formula  symmetry  case  lab value  functional  remark  result
tetragonal molybdenum digermanide  -  +1% biaxial strain in the (001) plane, other dimensions held  -  PET-OMat-S (machine-learned potential)  -  strain energy 3.643 meV/atom; average of the two in-plane principal stresses (tension taken as positive) 3.725 GPa
trigonal AlBCSe  P3m1, trigonal  -  -  r²SCAN+rVV10  -  D(E) averaged from about 0.2 eV below to about 0.2 eV above E_F 0.207 states/eV per atom; Fermi velocity averaged over the Fermi surface 10.72 10⁵ m/s
orthorhombic NiPtCo  Imm2, orthorhombic  +2% biaxial strain in the (001) plane, other dimensions held  -  LDA  -  D(E) averaged from about 0.2 eV below to about 0.2 eV above E_F 1.085 states/eV per atom; Fermi velocity averaged over the Fermi surface 2.928 10⁵ m/s; electron spin polarization in an energy window around E_F -65.17 %; highest spin moment of any atom 1.839 μ_B
rhombohedral GaLiCs2Cl6  R-3m, rhombohedral  on the lattice of Cs2LiScCl6  -  GGA-PBE  -  calculated band gap 2.92 eV
trigonal AlGaN2  P3m1, trigonal  +2% biaxial strain in the (0001) plane, other dimensions held  -  SCAN  -  calculated band gap 2.76 eV
cadmium iodide  -  two-dimensional crystal  -  LDA  -  ionization potential 6.61 eV
MnPtCo2  P4mm  -  -  PET-OMat-S (machine-learned potential)  without LO-TO splitting  highest Γ-point phonon frequency 271 cm^-1
In3PAs2  C222  -  -  r²SCAN  -  average volume per atom 27.5 Å^3/atom
rhombohedral lead metaantimonate  R-3m, rhombohedral  at 3 GPa  -  GGA-PBE  -  relative change in volume ΔV/V_0 -2.415 %
half-Heusler CoTiAs  -  at 10 GPa  -  PET-OMat-S (machine-learned potential)  -  lowest zone-center optical phonon frequency (negative if imaginary) 269.8 cm^-1
rhombohedral AlSc3GaN5  R3m, rhombohedral  -  -  GGA-PBE  -  density 4.739 g/cm³; average nearest-neighbor distance 2.178 angstrom; a-axis length 3.120 angstrom; lattice constant c 37.62 angstrom; average of the 6 shortest interatomic distances from the Ga site 2.166 angstrom
Si3C2Ge  P3m1  -  -  GGA-PBEsol  -  average volume per atom 12.8 Å^3/atom
cubic aluminum arsenide  -  -  static permittivity = 10.1 (zincblende, 298 K)  GGA-PBEsol  -  ε_s 11.6
trigonal BiCs4SbCl12  P-3m1, trigonal  -  -  GGA-PBE  -  enthalpy of formation -1.42 eV atom⁻¹
orthorhombic NiPtPdMn  Pmmm, orthorhombic  -  -  GGA-PBE  doubtful  density of states at the Fermi level 0.823 states/eV per atom; electron spin polarization in an energy window around E_F -10.75 %
SnSi3O8  Immm  -  -  r²SCAN  -  density 5.171 g/cm³; average nearest-neighbor distance 1.797 angstrom; a-axis length 5.635 angstrom; b lattice parameter 6.039 angstrom; lattice constant c 6.246 angstrom; average of the 6 shortest interatomic distances from the Si site 1.814 angstrom
tetragonal SrLi2GeS4  I-42m, tetragonal  -1.6% biaxial strain in the (001) plane  unstrained SrLi2GeS4 (I-42m): band gap = 3.75 eV (powder, optical absorption edge)  GGA-PBE  -  calculated band gap 2.06 eV
Ti2Se3S3  -  two-dimensional crystal  -  GGA-PBE  doubtful  ionization potential 5.22 eV
monoclinic GaInSc2S6  Cm, monoclinic  +1% biaxial strain in the (001) plane  -  GGA-PBEsol  -  calculated band gap 1.42 eV
trigonal AgKB2H8  P3m1, trigonal  -  -  GGA-PBEsol  -  average volume per atom 12.8 Å^3/atom
hexagonal lanthanum oxide  P6/mmm, hexagonal  started as P-62m  La2O3 (P-3m1): highest zone-centre phonon = 408 cm⁻¹ (single crystal, Raman spectroscopy)  GGA-PBE  without LO-TO splitting  highest Γ-point phonon frequency 554 cm^-1
monoclinic VTiNb2O8  Cm, monoclinic  -2.4% biaxial strain in the (001) plane  -  r²SCAN  -  D(E) averaged from about 0.4 eV below to about 0.4 eV above E_F 0.205 states/eV per atom; electron spin polarization in an energy window around E_F 52.48 %; highest spin moment of any atom 1.315 μ_B
alpha-silicon nitride  -  -0.8% biaxial strain in the (0001) plane  -  GGA-PBEsol  -  strain energy 2.044 meV/atom; average of the two in-plane principal stresses (tension taken as positive) -3.832 GPa
monoclinic Ni6Ir2GeSi7  Pm, monoclinic  -  -  r²SCAN  -  a-axis length 5.197 angstrom; b lattice parameter 3.413 angstrom; lattice constant c 11.52 angstrom; density 8.172 g/cm³; average nearest-neighbor distance 2.311 angstrom; β (conventional cell) 90.19 deg
B2 MgLi  Pm-3m, cubic  at 3 GPa  -  r²SCAN  without LO-TO splitting  highest Γ-point phonon frequency 369 cm^-1
BaAg3Ga4  P4/mmm  on the lattice of BaCu3Ga4  -  GGA-PBE  -  D(E) averaged from about 0.2 eV below to about 0.2 eV above E_F 0.411 states/eV per atom
tetragonal Nb2MgSrO6  P4/mmm, tetragonal  -  -  LDA  -  average volume per atom 12.5 Å^3/atom
hexagonal Sn3P4  P63/m, hexagonal  -  -  LDA  -  stiffness matrix element C44 12.43 GPa; Poisson's ratio (Hill) 0.358; polycrystalline P-wave velocity 3.924 km s⁻¹; S-wave velocity of the polycrystalline material 1.843 km s⁻¹; Debye temperature from elastic constants 203.8 K
cubic Sn2CaSrO6  Fm-3m, cubic  at 2.5 GPa  -  PBE+D3  -  m_h* (harmonic average over directions) 1.035 mₑ
tetragonal ZrTiO4  P4/nbm, tetragonal  -  -  GGA-PBE  -  m_e* 3.13 mₑ
tetragonal Ni7Co2Fe2Cr  P-4m2, tetragonal  -  -  MEAM (force field)  -  stiffness matrix element C44 99.26 GPa; Poisson's ratio (Hill) 0.311; polycrystalline P-wave velocity 5.920 km s⁻¹; S-wave velocity of the polycrystalline material 3.103 km s⁻¹; Debye temperature from elastic constants 461.6 K
monoclinic Ru2W2GeSi7  Pm, monoclinic  -  -  GGA-PBEsol  -  average of the 10 shortest interatomic distances from the Ru site 2.614 angstrom